compound	space group	system	theory	remark	result	experiment
LiYI4	C2/m	-	HSE06+D3	-	wavenumber of the lowest-lying optical phonon at the Brillouin zone centre (negative if imaginary) 43.55 cm-1	-
TiTaRuAl3	Amm2	-	HSEsol	-	cell volume per atom 15.0 Å³ per atom	-
ScSiTe3	P-31m	-	rVV10	-	reciprocal of the direction-averaged inverse hole effective mass 0.321 mₑ; polycrystalline shear modulus in the Voigt-Reuss-Hill approximation 16.65 GPa; E_VRH 41.69 GPa; elastic tensor component C11 74.88 GPa; elastic tensor component C12 19.05 GPa	-
Ra2YMoO6	Fm-3m	+0.75% (001) biaxial strain	PET-MAD-S 1.6 (machine-learned potential)	-	energy difference ΔE with respect to the unstrained lattice 1.183 meV atom⁻¹; average in-plane normal stress (+ tensile, − compressive) 1.726 GPa	-
Au4SnSb	P4mm	-	DFT-r2SCAN	-	D(E) averaged from about 0.4 eV below to about 0.4 eV above EF 0.309 states/eV per atom; maximum zone-centre phonon frequency ω_max of the modelled cell 152.7 cm-1	-
CdHgZn2Se4	P3m1	under an applied pressure of 6 GPa	DFT-HSE06	-	cell volume per atom 23.9 Å³ per atom	-
CuPS3	P4_2/mnm	under an applied pressure of 8 GPa	SCAN+rVV10	-	calculated minimum direct band gap 1.365 eV	CuPS3 (P42/mnm) at ambient pressure: band gap 2.2 eV (298 K, UV-vis diffuse reflectance)
Zr6Al2P	P-62m	-	PET-MAD-S 1.6 (machine-learned potential)	-	wavenumber of the lowest-lying optical phonon at the Brillouin zone centre (negative if imaginary) 107.9 cm-1	-
LaPdGaSn	R3m	-	optB88-vdW	-	cell volume per atom 23.6 Å³ per atom	-
MgTaAu2	P4/mmm	-	DFT-PBEsol	-	ρ0λ averaged over transport directions 7.888 10⁻¹⁶ Ω m²; bulk resistivity × MFP, basal plane 6.624 10⁻¹⁶ Ω m²; ρ0λ along c 12.75 10⁻¹⁶ Ω m²; νH 0.331; speed of sound (longitudinal, polycrystalline) 3.767 km/s; transverse wave speed cT in a polycrystalline solid 1.892 km/s	-
NbOClBr2	C2	-	r²SCAN+D3(BJ)	-	wavenumber of the lowest-lying optical phonon at the Brillouin zone centre (negative if imaginary) 38.47 cm-1	-
Sb6S3Se2Te4	Cm	at 3 GPa	rVV10	without LO-TO splitting	maximum zone-center phonon frequency (no LO-TO splitting) 238 cm-1	-
W4GaGeC2	P-6m2	-	PET-OMat-S (machine-learned potential)	-	polycrystalline shear modulus in the Voigt-Reuss-Hill approximation 65.93 GPa; E_VRH 178.6 GPa; elastic tensor component C11 278.9 GPa; elastic tensor component C12 125.0 GPa; elastic tensor component C13 196.0 GPa; elastic tensor component C33 269.5 GPa	-
TiMoCN	P31m	-	DFT-r2SCAN	-	formation enthalpy -0.61 eV/atom	-
MoRh2	Cmcm	-	HISS+SOC	-	calculated VBM–CBM gap 0.00 eV	MoRh2 (ε, hexagonal, P63/mmc): band gap 0 eV (a metal, no gap)
MgHgZn2Se4	P-4m2	-	PET-OMAD-S+D3(BJ) (machine-learned potential)	-	wavenumber of the lowest-lying optical phonon at the Brillouin zone centre (negative if imaginary) 27.56 cm-1	-
Al2SnO5	Cmcm	-	PET-MAD-S 1.6+D3(BJ) (machine-learned potential)	-	polycrystalline shear modulus in the Voigt-Reuss-Hill approximation 84.96 GPa; E_VRH 221.0 GPa; νH 0.301; speed of sound (longitudinal, polycrystalline) 7.866 km/s; transverse wave speed cT in a polycrystalline solid 4.198 km/s; Debye temperature ΘD from the average sound velocity 630.1 K	-
CuSiPS	R3m	-	PET-OMAD-S (machine-learned potential)	-	cell volume per atom 17.4 Å³ per atom	-
FeCo5Ge2	I4/mmm	-	DFT-PBEsol	-	magnetic moment per atom 0.87 μ_B/atom	-
AgAlO2	Pna21	+1.2% shear strain between [001] and [010]	DFT-r2SCAN	-	wavenumber of the lowest-lying optical phonon at the Brillouin zone centre (negative if imaginary) 48.96 cm-1; average electronic part of the relative permittivity 3.855; isotropically averaged refractive index n(λ → ∞) 1.963	-
ScAlGe	I4/mmm	-	DFT-PBEsol	-	elastic tensor component C33 222.2 GPa; elastic tensor component C44 33.45 GPa; orientationally averaged unscreened plasma frequency 4.104 eV; in-plane Drude plasma frequency 4.103 eV; free-carrier plasma energy in the c direction 4.104 eV; ρ0λ averaged over transport directions 15.66 10⁻¹⁶ Ω m²	-
RhInSn	Ima2	-	DFT-PBEsol	-	D(E) averaged from about 0.4 eV below to about 0.4 eV above EF 0.477 states/eV per atom; maximum zone-centre phonon frequency ω_max of the modelled cell 229.7 cm-1; mixing energy relative to RhSn2 and RhIn2 in the I4/mcm structure -0.813 meV atom⁻¹	-
c-BP	-	shear strain of +1.5% between the [001] and [110] directions	DFT-PBEsol	-	low-frequency dielectric constant 9.5	unstrained BP (F-43m): static permittivity 11
CaTlSbBr2Cl4	C2	-	DFT-r2SCAN	-	cell volume per atom 34.1 Å³ per atom	-
WZnAl2	I-4m2	-	DFT-HSE06	without LO-TO splitting	maximum zone-center phonon frequency (no LO-TO splitting) 359 cm-1	-
HfZr2C	Cmmm	-	DFT-PBEsol	-	D(E) averaged from about 0.2 eV below to about 0.2 eV above EF 0.600 states/eV per atom; average vF 3.949 10⁵ m/s; orientationally averaged unscreened plasma frequency 4.037 eV; ρ0λ averaged over transport directions 14.28 10⁻¹⁶ Ω m²	-
Sr4Zr3PbO12	Im-3m	-	MACE-MPA-0 (machine-learned potential)	-	polycrystalline shear modulus in the Voigt-Reuss-Hill approximation 77.79 GPa; E_VRH 197.5 GPa; elastic tensor component C11 280.8 GPa; elastic tensor component C12 73.72 GPa; elastic tensor component C44 64.15 GPa; νH 0.269	-
YRuCu	Imma	-2% biaxial strain in the (001) plane	DFT-PBEsol	without LO-TO splitting	maximum zone-center phonon frequency (no LO-TO splitting) 279 cm-1	-
AlBNAs	R3m	-	DFT-r2SCAN	-	reciprocal of the direction-averaged inverse hole effective mass 0.297 mₑ	-
Rh4Sb3AsSe4	R3	-	optB86b-vdW	-	reciprocal of the direction-averaged inverse hole effective mass 0.332 mₑ	-
VCo3Al2	P4/mmm	+2.4% [001] uniaxial strain	DFT-HSE06	-	D(E) averaged from about 0.2 eV below to about 0.2 eV above EF 0.284 states/eV per atom; spin polarization near EF 53.06 %; maximum local spin moment 1.554 Bohr magnetons	-
SrZn2AlSi	Imm2	-	DFT-r2SCAN	-	D(E) averaged from about 0.2 eV below to about 0.2 eV above EF 0.211 states/eV per atom; orientationally averaged unscreened plasma frequency 4.573 eV; ρ0λ averaged over transport directions 20.74 10⁻¹⁶ Ω m²	-